Computed values

Task: estimate the r2SCAN+U result for Ca<sub>2</sub>FeGaO<sub>6</sub> (space group P2<sub>1</sub>/c).
Answer: calculated band gap 0.95 eV

Q: What does r2SCAN+rVV10 give for CsGaO<sub>2</sub> (space group I-42d)?
A: The formation energy is -2.05 eV/atom.

Q: What does DFT (r2SCAN) give for Sr<sub>3</sub>Nb<sub>6</sub>F<sub>20</sub> (space group P-3c1)?
A: The formation energy is -3.33 eV/atom.

Task: estimate the r2SCAN+rVV10 result for Cu2CdSnTe4 (space group I-42m).
Answer: volume 29.8 Å³/atom

Task: estimate the the study of a defect (r2SCAN+rVV10, along one configuration coordinate) result for a Ge-on-As substitution in LiZnAsS<sub>4</sub> (space group I-4).
Answer: room-temperature width of the acceptor's emission band 0.45 eV and defect's Huang-Rhys factor 24.9

Task: estimate the DFT (r2SCAN) result for the (011) HfNiAl surface (space group Imma) (spin polarization neglected).
Answer: surface energy 2.19 J/m2

Task: estimate the r2SCAN+rVV10 result for TlBO<sub>3</sub> (space group R-3c).
Answer: net magnetic moment 0.00 μB/atom

Task: estimate the r2SCANh result for a neutral missing Bi atom in Bi<sub>2</sub>S<sub>3</sub> (space group R-3m) (Bi-rich).
Answer: formation energy 2.90 eV

Q: What does r2SCAN+rVV10 give for Ta4TeS7 (space group P3m1)?
A: The density is 7.19 g/cm³, the energy above competing phases is 77 meV/atom, the cohesive energy is 5.86 eV/atom and the states at Fermi level is 0.41 per eV per atom.

Task: estimate the DFT (r2SCAN) result for Sc2Hf2GaC3 (space group R-3m).
Answer: calculated band gap 0.00 eV

Task: estimate the r2SCAN+rVV10 result for ordered YTe<sub>0.5</sub>Se<sub>0.5</sub> (space group P6<sub>3</sub>/mmc).
Answer: density 6.10 g/cm³, energy above competing phases -30 meV/atom, cohesive energy 5.32 eV/atom and states at Fermi level 0.27 per eV per atom

Task: estimate the DFT (r2SCAN) result for NbVAl<sub>2</sub>Si<sub>2</sub> (space group C2).
Answer: net magnetic moment 0.00 μB/atom

Task: estimate the hybrid DFT (HSE06) result for Na6(BO4)(BO3) (space group Pc).
Answer: formation energy -1.83 eV/atom

Q: What does r2SCAN+rVV10 give for Bi<sub>2</sub>MgTe<sub>4</sub> (space group C2/m)?
A: The formation energy is -0.47 eV/atom.

Task: estimate the DFT (r2SCAN) result for ZnFeSi<sub>2</sub>N<sub>4</sub> (space group P2<sub>1</sub>).
Answer: volume 10.3 Å³/atom

Task: estimate the DFT (r2SCAN) result for Li<sub>2</sub>Mg<sub>22</sub>N<sub>7</sub>F<sub>25</sub> (space group P4/mmm).
Answer: shear modulus 82 GPa and Young's modulus 196 GPa

Q: What does DFT (r2SCAN) give for Pa3Ge (space group P42/n)?
A: The volume is 23.9 Å³/atom.

Q: What does DFT (r2SCAN) give for Nb<sub>2</sub>C (space group P-3m1)?
A: The net magnetic moment is 0.00 μB/atom.

Q: What does DFT (r2SCAN) give for the (001) Ni<sub>14</sub>RuZn<sub>5</sub>N<sub>4</sub> surface (space group P4/m)?
A: The adsorption energy of N by r2SCAN is -1.64 eV, the adsorption energy of O by r2SCAN is -0.42 eV and the adsorption energy of N less that of O by r2SCAN is -1.22 eV.

Task: estimate the DFT (r2SCAN) result for the (110) PdTl<sub>2</sub> surface (space group I4/mcm) (remark: on the second side of (110), O next to Tl, H to Pd).
Answer: energy of H2O's fragments side by side in r2SCAN 0.29 eV

Task: estimate the DFT (r2SCAN) result for ThCo<sub>3</sub> (space group R-3m).
Answer: formation energy -0.07 eV/atom

Q: What does DFT (r2SCAN) give for the (100) CaAs<sub>2</sub>O<sub>6</sub> surface (space group C2/c)?
A: The surface energy is 0.64 J/m2.

Task: estimate the hybrid DFT (HSE06) result for FeSi-type RuSi (space group P2<sub>1</sub>3).
Answer: calculated least direct gap 0.83 eV and calculated band gap with spin-orbit coupling 0.65 eV
Measurements on RuSi (P213) find a band gap of 0.31 eV (activated resistivity) and a band gap of 0.26 eV (electrical transport).

Q: What does r2SCAN+rVV10 give for Sc2HfGe7Te12 (space group C2/m)?
A: The volume is 28.6 Å³/atom.

Q: What does DFT (PBEsol) give for La5ThAlGe5 (space group P21/m)?
A: The shear modulus is 37 GPa and the Young's modulus is 95 GPa.

Q: What does revTPSS give for Ta<sub>3</sub>Re<sub>2</sub> (space group I4/mmm)?
A: The density is 18.71 g/cm³ and the states at Fermi level is 0.25 per eV per atom.

Task: estimate the DFT (r2SCAN) result for the B2Ir3Tb (21-31) surface (space group P6/mmm, no. 191).
Answer: work function 4.36 eV

Q: What does r2SCANh give for Zn<sub>15</sub>Sn<sub>8</sub>RuO<sub>32</sub> (space group C2/m)?
A: The density is 6.54 g/cm³ and the energy above competing phases is 39 meV/atom.

Q: What does DFT (r2SCAN) give for Nb<sub>2</sub>O<sub>5</sub> (space group P4/n)?
A: The shear modulus is 39 GPa and the Young's modulus is 86 GPa.
Measurements on Nb2O5 (P2/m) find a shear modulus of 58.5 GPa (polycrystal, 295 K, sonic resonance). Measurements on Nb2O5 (phase not stated) find a Young's modulus of 180 GPa (298 K).

Task: estimate the DFT (r2SCAN) result for SrPt<sub>4</sub>P<sub>6</sub> (space group C2/c).
Answer: net magnetic moment 0.00 μB/atom

Q: What does r2SCANh give for Cu<sub>16</sub>In<sub>8</sub>Al<sub>7</sub>SbS<sub>32</sub> (space group P-4)?
A: The calculated band gap is 1.57 eV.

Task: estimate the DFT (r2SCAN) result for the (101) Ba<sub>4</sub>Nd<sub>2</sub>Cu<sub>5</sub>TaO<sub>14</sub> surface (space group P4/mbm).
Answer: work function 4.21 eV